Simulation summary

| compound | symmetry | functional | bulk modulus [GPa] | measured |
|---|---|---|---|---|
| θ-TaN | - | DFT (PBE) | 339 | bulk modulus 369 GPa (powder, synchrotron XRD in a diamond anvil cell to 41 GPa) |
| Mn3Al8O18 | P-1, no. 2 | r²SCAN+U | 227 | - |